First-principles data

VSn (P6/mmm)
functional: PBEsol+DMFT
largest paramagnetic-state d-shell local moment at long times: 0.475 μB
maximum short-time (τ = 0) d-shell moment: 1.980 μB
quasiparticle mass enhancement factor m*/mb: 1.553

Mg3BeSe4 (I-42m, no. 121)
functional: MS-B86bl
average electron effective mass: 0.22 m0

CuAgTi (I4mm, no. 107)
functional: HSE06 hybrid DFT
remark: without LO-TO splitting
highest Γ-point phonon frequency: 244 cm-1

Mg2AgAl (P63/mmc)
functional: MS-PBEl
remark: doubtful: it includes the strain energy of another functional's geometry
formation enthalpy: -0.13 eV per atom

PdOsAs (F-43m, no. 216)
functional: optB88-vdW
remark: without LO-TO splitting
highest Γ-point phonon frequency: 231 cm-1

Ta6CN5 (P-31m)
functional: rSCAN
formation enthalpy: -1.19 eV per atom

CoGeSTe (Cm, no. 8)
functional: DFT (PBEsol)
average volume per atom: 19.0 Å3/atom

KAuI2 (C2/m)
functional: DFT (PBEsol)
a: 9.777 angstrom
b-axis length: 5.647 angstrom
unit-cell parameter c: 8.519 angstrom
crystal density: 3.745 g/cm3
average distance from each atom to its closest neighbor: 2.790 angstrom
mean I NN distance: 2.538 angstrom

ZnSr2Ba2 (P4/mmm, no. 123)
functional: PET-OMat-S (machine-learned potential)
GH: 6.14 GPa
modulus of elasticity (Hill average): 15.88 GPa
C11: 20.61 GPa
C12: 9.22 GPa
C13: 7.73 GPa
C33: 24.85 GPa

Al3InN4 (R3m, no. 160)
functional: DD-r2SCANH
calculated band gap: 3.02 eV

CdAg2SiSTe3 (Cm, no. 8)
functional: r2SCAN meta-GGA
a: 8.566 angstrom
b-axis length: 8.751 angstrom
unit-cell parameter c: 7.447 angstrom
crystal density: 5.530 g/cm3
average distance from each atom to its closest neighbor: 2.457 angstrom
β (conventional cell): 124.0 degrees

Ga3Ag2LiO6 (C2/m, no. 12)
functional: RS-DDH
calculated band gap: 3.01 eV

ZrHfSr2O6 (Pm, no. 6)
functional: DFT (PBEsol)
elastic-constant Debye temperature TD: 314.3 K

MgAuCaSi2 (I-4m2, no. 119)
functional: DFT-LDA
DOS near EF (about ±0.2 eV): 0.210 states/eV per atom

Sc2MgGeO6 (P-3m1, no. 164), -1.6% (0001) biaxial strain
functional: M05-2X
calculated smallest valence-to-conduction band gap at the same k-point: 4.441 eV

ruthenium monoboride (P63/mmc, no. 194)
functional: r2SCAN meta-GGA
remark: without LO-TO splitting
highest Γ-point phonon frequency: 747 cm-1

Al2Ga3P3Sb2 (Imm2, no. 44), -3% biaxial strain parallel to (001), zero out-of-plane strain
functional: mBEEF
calculated smallest valence-to-conduction band gap at the same k-point: 0.617 eV

CdPdYGe2 (I-4m2, no. 119)
functional: DFT (PBEsol)
average volume per atom: 18.9 Å3/atom

Bi2ErLi3 (P-3m1, no. 164)
functional: PET-OMat-S (machine-learned potential)
remark: without LO-TO splitting
highest Γ-point phonon frequency: 358 cm-1

C5Si3 (Amm2, no. 38)
functional: HSE06 hybrid DFT
remark: doubtful
calculated smallest valence-to-conduction band gap at the same k-point: 0.679 eV

PbTa3 (P4/mmm, no. 123)
functional: DFT (PBEsol)
average volume per atom: 18.9 Å3/atom

Ti3Sn (Pm-3m), +1% uniaxial strain along [111]
functional: HSEsol
minimum optical phonon frequency ω_min at the Γ point (imaginary modes negative): 128.4 cm-1

Ca3WO6 (P21/c), +0.75% shear strain between [100] and [010]
functional: r2SCAN+SOC
calculated band gap: 3.56 eV
experiment: unstrained Ca3WO6 (P21/c): band gap 3.6 eV (powder, diffuse reflectance)

Cd2Zn3STe4 (R3m)
functional: DFT (PBEsol)
minimum optical phonon frequency ω_min at the Γ point (imaginary modes negative): 23.66 cm-1

NiRhAs (F-43m, no. 216)
functional: HSEsol+SOC
DOS near EF (about ±0.2 eV): 0.397 states/eV per atom
⟨vF⟩: 5.631 10⁵ m/s

gadolinium orthogallate (R3c, no. 161)
functional: DFT (PBEsol)
net magnetic moment μ: 1.40 Bohr magnetons per atom

NaGeP (R3m, no. 160)
functional: r2SCAN meta-GGA
average volume per atom: 21.5 Å3/atom

PbSn2GeSe2Te2 (Pm, no. 6), +1.6% (001) biaxial strain
functional: r2SCAN+rVV10
a: 4.748 angstrom
b-axis length: 4.315 angstrom
unit-cell parameter c: 11.71 angstrom
crystal density: 6.441 g/cm3
average distance from each atom to its closest neighbor: 2.762 angstrom
d_min(Te–first shell): 2.719 angstrom

Ac2SeSBr2 (P-4m2, no. 115), +1% (001) biaxial strain
functional: HSE12
calculated band gap: 4.15 eV

Ga2Rh2Ge (P-3m1, no. 164)
functional: r2SCAN meta-GGA
formation enthalpy: -0.51 eV per atom

Ti3VC2N2 (P4/mmm, no. 123)
functional: GFN1-xTB (tight binding)
GH: 123.1 GPa
modulus of elasticity (Hill average): 317.6 GPa
C11: 414.3 GPa
C12: 170.9 GPa
C13: 166.2 GPa
C33: 436.6 GPa

wurtzite zinc telluride (P63mc, no. 186), -0.75% (10-10) biaxial strain
functional: r2SCAN+D3(BJ)
calculated band gap: 1.96 eV
experiment: ZnTe (P63mc): band gap 2.3 eV (nanostructure, micro-photoluminescence of single nanowires at room temperature)